Within r2SCAN, Al3 Cu4 (C2/m) (-1% biaxial strain parallel to (001)) is found to have a N(E) within ~0.2 eV of EF of 0.225 states/eV per atom, an E(ε) − E(0) of 0.950 meV/atom and a mean in-plane stress σ∥ (positive = tensile) of -1.683 GPa. Within PBEsol, NiPtGeSi (Pmn21) is found to have a N(E) within ~0.2 eV of EF of 0.305 states/eV per atom. Ag3 Cu3 Sb2 (Pmm2) was studied in LAK, where its N(E) within ~0.2 eV of EF equals 0.244 states/eV per atom. Al1 I2 Pb2 Pd3 (Imm2) was studied in optB88-vdW (remark: doubtful: the k-mesh, or the interpolation on it, may be too coarse), where its N(E) within ~0.2 eV of EF equals 0.357 states/eV per atom. Within LDA, Sn1 Te4 Zr1 (P2/m) is found to have a N(E) within ~0.2 eV of EF of 0.483 states/eV per atom. ThCr2Si2-type BaRu2As2 (I4/mmm) (-2.25% biaxial strain in the (001) plane, other dimensions held) was studied in PBE, where its N(E) within ~0.2 eV of EF equals 0.411 states/eV per atom, its E(ε) − E(0) equals 16.70 meV/atom and its mean in-plane stress σ∥ (positive = tensile) equals -5.568 GPa. Within PBE+U, O4 Ti1 V1 (Cmmm) (-0.8% biaxial strain parallel to (100)) (remark: doubtful: the run may have ended in a false, metastable or unconverged electronic or spin state) is found to have a N(E) within ~0.2 eV of EF of 0.366 states/eV per atom, a spin polarization near the Fermi level of 100 % and a highest spin moment of any atom of 1.022 μB. Cu1 K1 Mn1 N2 (P-4m2) was studied in PBEsol, where its N(E) within ~0.2 eV of EF equals 0.491 states/eV per atom, its spin polarization near the Fermi level equals 45.95 % and its highest spin moment of any atom equals 2.739 μB. body-centered cubic Co was studied in PBE, where its N(E) within ~0.2 eV of EF equals 1.396 states/eV per atom, its average vF equals 3.496 10⁵ m/s, its spin polarization near the Fermi level equals -78.94 %, its highest spin moment of any atom equals 1.791 μB and its E − E_hcp equals 75.93 meV/atom. Experiment gives Co (Im-3m) an ordered moment of 1.7 μB (film, for Co). Within PBE, Co2 Ge1 Ni1 Si1 (P-6m2) (-1.5% biaxial strain parallel to (0001)) is found to have a N(E) within ~0.2 eV of EF of 0.812 states/eV per atom, an E(ε) − E(0) of 7.033 meV/atom and a mean in-plane stress σ∥ (positive = tensile) of -6.385 GPa. Nb2 Ru2 Ta1 W1 (P4mm) (-0.75% biaxial strain parallel to (110)) was studied in r2SCAN, where its N(E) within ~0.2 eV of EF equals 0.778 states/eV per atom, its E(ε) − E(0) equals 2.283 meV/atom and its mean in-plane stress σ∥ (positive = tensile) equals -2.889 GPa. Si4 Ti1 W2 Zr1 (Pmm2) (+1% biaxial strain parallel to (100)) was studied in PBEsol, where its N(E) within ~0.2 eV of EF equals 0.422 states/eV per atom. Within WC, HgPtBi (P4/nmm) (at 1.5 GPa) (remark: doubtful) is found to have a N(E) within ~0.2 eV of EF of 0.495 states/eV per atom. Within r2SCAN, a nanosheet of Fe1 Mn1 O6 P2 is found to have a N(E) within ~0.2 eV of EF of 0.482 states/eV per atom, a spin polarization near the Fermi level of -100 % and a highest spin moment of any atom of 4.498 μB. body-centered cubic Mo was studied in r2SCAN+rVV10, where its N(E) within ~0.2 eV of EF equals 0.558 states/eV per atom, its average vF equals 8.424 10⁵ m/s, its Drude ħω_p (rms average over x, y and z) equals 8.680 eV and its product of resistivity and electron mean free path, averaged over directions equals 6.245 10⁻¹⁶ Ω m². In experiments on it, the plasma energy is 5.78 eV (from infrared Drude fit, optical). In experiments on Mo (Im-3m), the product of resistivity and mean free path is 6.2 10⁻¹⁶ Ω m² (film, 295 K, by Fuchs' model, Fuchs-Sondheimer fit of resistivity against thickness). Ir4 Nb1 Ti1 (F-43m) (at the lattice parameters of ZrTiIr4) was studied in PBE, where its N(E) within ~0.2 eV of EF equals 1.355 states/eV per atom. As2 Li2 Mg3 S1 (P4/mmm) was studied in PBEsol, where its N(E) within ~0.2 eV of EF equals 0.187 states/eV per atom. S5 Ta2 (I4/mmm) was studied in LDA, where its N(E) within ~0.2 eV of EF equals 0.421 states/eV per atom. Ge1 Pd1 Pt1 (Amm2) (+1.8% [010]/[001] shear strain) was studied in PBEsol, where its N(E) within ~0.2 eV of EF equals 0.239 states/eV per atom, its E(ε) − E(0) equals 0.514 meV/atom and its shear component of the stress tensor equals 0.653 GPa. Within PBEsol, Li3Na (Fm-3m) is found to have a N(E) within ~0.2 eV of EF of 0.466 states/eV per atom, an average vF of 8.196 10⁵ m/s, a G_Hill of 3.79 GPa, a Hill-averaged Young's modulus of 10.27 GPa, an elastic stiffness coefficient c11 of 13.03 GPa and an elastic stiffness coefficient c12 of 11.48 GPa. Within r2SCAN, C5 Mo2 Ta2 Ti1 (I4/mmm) is found to have a N(E) within ~0.2 eV of EF of 0.399 states/eV per atom. Li1 Lu2 Pt1 (Fm-3m) (uniaxial strain ∥ [001]: +0.8%) was studied in PBEsol, where its N(E) within ~0.2 eV of EF equals 0.704 states/eV per atom, its average vF equals 3.167 10⁵ m/s, its E(ε) − E(0) equals 0.347 meV/atom and its tension-positive uniaxial stress equals 0.795 GPa. Hf1 N3 Si1 Zr1 (P3m1) was studied in SCAN, where its N(E) within ~0.2 eV of EF equals 0.328 states/eV per atom. Ru (Fm-3m) was studied in PBEsol, where its N(E) within ~0.2 eV of EF equals 1.101 states/eV per atom and its average vF equals 6.672 10⁵ m/s. Within PBEsol, O6 Pb2 Ru1 Ta1 (P4/mmm) (uniaxial strain ∥ [001]: +2%) is found to have a N(E) within ~0.2 eV of EF of 0.296 states/eV per atom, a spin polarization near the Fermi level of -38.81 %, a highest spin moment of any atom of 0.712 μB, an E(ε) − E(0) of 4.646 meV/atom and a tension-positive uniaxial stress of 5.893 GPa. Within LDA (VWN), C2 Mo3 N2 Nb1 (Pm) (-2.4% (010) biaxial strain, out-of-plane dimension fixed) is found to have a N(E) within ~0.2 eV of EF of 0.264 states/eV per atom. Within PBE, Bi1 Mn1 (P63/mmc) (-0.75% biaxial strain parallel to (11-20)) is found to have a N(E) within ~0.2 eV of EF of 0.479 states/eV per atom, an average vF of 5.165 10⁵ m/s, a spin polarization near the Fermi level of -5.90 %, a highest spin moment of any atom of 3.669 μB, an E(ε) − E(0) of 0.462 meV/atom and a mean in-plane stress σ∥ (positive = tensile) of -0.512 GPa. In the lab, Bi1 Mn1 (P63/mmc) shows an ordered moment of 3.9 μB (for Mn, at 5 K, by neutron diffraction, on a single crystal). W2Ta (P-3m1) was studied in LDA (VWN), where its N(E) within ~0.2 eV of EF equals 0.445 states/eV per atom and its average vF equals 7.396 10⁵ m/s. Au3Cu3Sn2 (R-3m) was studied in PBEsol, where its N(E) within ~0.2 eV of EF equals 0.266 states/eV per atom. Within PBEsol, Sr2AlBiO6 (P4/mmm) (on the lattice of Sr2AlTaO6) is found to have a N(E) within ~0.2 eV of EF of 0.030 states/eV per atom. corundum V2O3 (R-3c) was studied in revTPSS (remark: doubtful), where its N(E) within ~0.2 eV of EF equals 0.264 states/eV per atom and its spin polarization near the Fermi level equals 38.53 %. Within r2SCAN, Hf1 N2 V1 (P4/mmm) is found to have a N(E) within ~0.2 eV of EF of 0.346 states/eV per atom and an average vF of 4.962 10⁵ m/s.